Calculated properties

According to LDA, K5CuSb2 (space group R-3m) (remark: doubtful) has a hole mass (harmonic mean over directions) of 1.046 m_e.
According to PBE+U, AuMnF4 (space group I4/mcm) has a lattice constant a of 5.365 Å and a lattice constant c of 11.19 Å.
According to MACE-MPA-0 (machine-learned potential), Zn2SnGeO6 (space group R3) has a shear modulus (Hill average) of 40.52 GPa, a Young's modulus (Hill average) of 111.4 GPa, an elastic constant C11 of 282.5 GPa, an elastic constant C12 of 135.5 GPa, an elastic constant C13 of 78.36 GPa and an elastic constant C33 of 214.7 GPa.
According to PBE+U, SnWO5 (space group Pmc21) (on the lattice of TiWO5) has a calculated smallest direct gap of 2.773 eV.
According to PBEsol, CaF2-type cobalt disilicide (under biaxial strain of -1.6% in the (001) plane) has a volume of 12 Å³ per atom. Measurements on unstrained CoSi2 (Fm-3m) find a volume of 12.87 Å³/atom (diffraction).
According to PBE+U, Ba2YFe3O8 (space group P4/mmm) has a volume of 13 Å³ per atom.
At the HSE06@PBE level, a sheet of GeBiSbS4 shows a calculated band gap of 1.2 eV.
At the PW91 level, GaAlBi2 (space group P3m1) (-1.5% uniaxial strain along [0001]) shows a density of states within about 0.2 eV of the Fermi level of 0.036 states/eV per atom.
According to r2SCAN, diplatinum silicide (space group Fm-3m) has a bulk modulus of 230 GPa.
According to GFN1-xTB (tight binding), Ga6P3As2Sb (space group Cm) has a bulk modulus of 62 GPa.
At the MEAM (force field) level, PdNi3 (space group P4/mmm) (-3.6% uniaxial strain along [110], other dimensions held) shows an energy relative to the unstrained cell of 13.46 meV/atom and a uniaxial stress, positive in tension of -10.29 GPa.
According to PBEsol, Rb2MnS2 (space group Ibam) has a largest spin moment on one atom of 4.102 μB.
According to PBE+D3(BJ), rock salt zinc(II) selenide has a bulk modulus of 80 GPa. Measurements on ZnSe (zincblende, F-43m) find a bulk modulus of 62.4 GPa.
According to PBE, HfNbGe2Si2 (space group C2) (+1% uniaxial strain along [010]) has a volume of 16 Å³ per atom.
According to HSE06@PBE, vacancy-ordered double perovskite cesium hexachlorotellurate (under biaxial strain of +1% in the (001) plane) has a calculated band gap of 3.4 eV. In the lab, unstrained Cs2TeCl6 (Fm-3m) shows an optical gap of 2.51 eV (powder, optical absorption edge).
According to HSEsol, a sheet of InSbSeTe2 (on the lattice of BiSbSeTe2) (remark: doubtful) has an ionization potential of 6.0 eV.